Simulation summary

| crystal | symmetry | method | theoretical electronic band gap [eV] | measured |
|---|---|---|---|---|
| Hf3S5Se | No. 8 | r2SCAN+D3(BJ) | 1.25 | Hf3S5Se (alloy, P-3m1): band gap 1.73 eV (300 K, optical absorption edge) |